Calculated properties

At the DFT-PBEsol level, Sr3Ca4Zn (No. 123) shows a cell volume per atom of 39.8 Å3/atom.
At the DFT-HSE06 level, NiTi2O5 (No. 63) shows a cell volume per atom of 11.2 Å3/atom.
At the SevenNet-0 (machine-learned potential) level, TiNb2Mo6 (No. 162) shows a cell volume per atom of 16.5 Å3/atom.
According to DFT-PBEsol, HfIrCuAl (No. 216) has a cell volume per atom of 15.1 Å3/atom.
At the DFT-PBEsol level, Ir2BiO6 (No. 162) (remark: not the ground state) shows a cell volume per atom of 12.7 Å3/atom.
At the DFT-PBEsol level, CrCo3 (No. 139) (remark: doubtful) shows a cell volume per atom of 10.3 Å3/atom.
At the rev-vdW-DF2 level, Lu3Sb3TeO12 (No. 1) shows a cell volume per atom of 13.7 Å3/atom.
According to DFT-r2SCAN, Cs2SnPbSe6 (No. 1) has a cell volume per atom of 36.8 Å3/atom.
According to DFT-PBEsol, Co8Pt3 (No. 12) has a cell volume per atom of 11.8 Å3/atom.
At the BEEF-vdW level, Si5C3 (No. 121) shows a cell volume per atom of 12.6 Å3/atom.
According to DFT-r2SCAN, NbW (No. 129) has a cell volume per atom of 16.8 Å3/atom.
At the EAM (force field) level, Co2NiCu2 (R-3m) shows a cell volume per atom of 11.4 Å3/atom.
When Co2Al5 (P63/mmc) is measured, the volume is 13.67 Å³/atom (diffraction). According to DFT-PBEsol, Co2Al5 (R-3m) has a cell volume per atom of 13.7 Å3/atom.
According to DFT-PBEsol, LaYCoIn (No. 36) has a cell volume per atom of 24.2 Å3/atom.
According to PET-OMat-S (machine-learned potential), Ga3SiCP3 (No. 6) has a cell volume per atom of 17.7 Å3/atom.
At the DFT-r2SCAN level, LaAuO (No. 129) shows a cell volume per atom of 20.7 Å3/atom.
At the MACE-MPA-0 (machine-learned potential) level, Ca2InGaP2 (P4mm) shows a cell volume per atom of 24.5 Å3/atom.
According to DFT-r2SCAN, Sc5Rh6Ga (Immm) has a cell volume per atom of 15.9 Å3/atom.
According to DFT-r2SCAN, Sc4Ir2CuAgAl8 (No. 8) has a cell volume per atom of 17.1 Å3/atom.
According to DFT-r2SCAN, SnGe3Se3Te (Cm) has a cell volume per atom of 25.9 Å3/atom.
According to mBEEF, BeZnSe2 (No. 26) has a cell volume per atom of 19.9 Å3/atom.
According to DFT-r2SCAN, CsRbNb2N4 (No. 216) has a cell volume per atom of 21.8 Å3/atom.
At the DFT-PBEsol level, Y2NiPdAs2 (No. 26) shows a cell volume per atom of 18.5 Å3/atom.
As measured, Li2PtAl (F-43m) has a volume of 13.47 Å³/atom (diffraction). According to DFT-PBEsol, Li2PtAl (No. 216) has a cell volume per atom of 13.5 Å3/atom.